[PBE] Zn5S4Se (space group #160): electron effective mass = 0.15 mₑ
[PW91] Cu4NiCo3 (space group #5) (remark: doubtful: it includes the strain energy of another functional's geometry): formation energy per atom = 0.15 eV/atom
[LDA] IF3 (space group Cmc21), +3% shear strain between [001] and [010]: electron effective mass = 3.05 mₑ
[LAK] TiV2HfSi8 (space group #8), +1% (001) biaxial strain: DOS near EF (about ±0.4 eV) = 0.413 states/eV per atom
[PET-OMAD-S (machine-learned potential)] In7Au4Sb (space group #38), under uniaxial strain of +3% in the [010] direction: average volume per atom = 23.7 Å3/atom
[PBE+D3(BJ)] Sn3S2Se4 (space group #8): reciprocal of the direction-averaged inverse hole effective mass = 1.087 mₑ, total energy with respect to the C2/m configuration with 56% unlike-atom pairs = 2.875 meV per atom
[PBE] chalcopyrite ZnSnP2 (space group I-42d): formation energy per atom = -0.20 eV/atom [experiment: formation enthalpy = -86.6 kJ/mol]
[WC] face-centered cubic cobalt metal: average volume per atom = 10.5 Å3/atom [experiment: volume = 11.13 Å³/atom (291 K, diffraction)]
[HSE06] trigonal elemental selenium: theoretical minimum vertical band gap = 1.120 eV [experiment: smallest direct gap = 1.95 eV (at an unstated temperature)]
[PET-MAD-S 1.6 (machine-learned potential)] ScNaSe2 (space group #141): average volume per atom = 22.4 Å3/atom
[GW (G0W0 from PBE)] MoSTe (space group #186): theoretical minimum vertical band gap = 1.720 eV
[HSE06@PBE] SnGeSiSe6 (space group P2), -0.8% biaxial strain in the (100) plane: theoretical band gap Eg = 1.06 eV
[LDA] MnW (space group #65), +1.12% shear deformation between [100] and [001]: net magnetization = 0.57 μ_B/atom
[optB88-vdW] Al2NiTa (space group #139), 3 GPa: average volume per atom = 14.7 Å3/atom
[GFN1-xTB (tight binding)] SnSiGe2 (space group #6), ordered, space group Pm, 44% unlike pairs: total energy with respect to the Pm configuration with 56% unlike-atom pairs = 18.20 meV per atom
[PBE] Mo2SSe3, sheet, +1% uniaxial strain along a shortest lattice vector (remark: doubtful): conduction band minimum below the vacuum level = 3.88 eV